Calculated properties

When infinite-layer LaNiO2 is calculated with optB88-vdW, the isotropic shear modulus is 66.5 GPa, the isotropic Young's modulus is 174 GPa, the isotropic Poisson's ratio is 0.309, the elastic constant C11 is 294 GPa, the elastic constant C12 is 126 GPa and the elastic constant C13 is 73.5 GPa.
When AlSb is calculated with r²SCAN, the isotropic shear modulus is 32.7 GPa, the isotropic Young's modulus is 81.9 GPa, the isotropic Poisson's ratio is 0.254, the elastic constant C11 is 86.1 GPa, the elastic constant C12 is 40.2 GPa and the elastic constant C13 is 40.2 GPa. Experiment gives AlSb (F-43m) a shear modulus of 31.9 GPa, a Young's modulus of 79.4 GPa (zincblende, isotropic polycrystal average), a Poisson's ratio of 0.33 (zincblende), a C11 of 89.4 GPa (300 K) and a C12 of 43.4 GPa (cubic).
When matlockite-type SrClF (P4/nmm) is calculated with optB88-vdW, the isotropic shear modulus is 27.3 GPa, the isotropic Young's modulus is 70.2 GPa, the isotropic Poisson's ratio is 0.287, the elastic constant C11 is 93.3 GPa, the elastic constant C12 is 30.2 GPa and the elastic constant C13 is 42.2 GPa. In the lab, it shows a C11 of 93.8 GPa (ultrasonic and Brillouin scattering) and a C12 of 29.6 GPa (ultrasonic and Brillouin scattering).
When rock-salt HfN (Fm-3m) is calculated with B3LYP, the isotropic shear modulus is 154 GPa, the isotropic Young's modulus is 388 GPa, the isotropic Poisson's ratio is 0.261, the elastic constant C11 is 566 GPa, the elastic constant C12 is 122 GPa and the elastic constant C13 is 122 GPa. As measured, HfN (Fm-3m) has a shear modulus of 202 GPa (cubic), a Young's modulus of 530 GPa (fcc), a Poisson's ratio of 0.28 (sound velocity), a C11 of 679 GPa (rock salt) and a C12 of 119 GPa (rock salt).